copper [No. 229] by MEAM (force field) → volume 11.6 Å³ per atom [expt.: Cu (Fm-3m): volume 11.49 Å³/atom (180 K, diffraction)]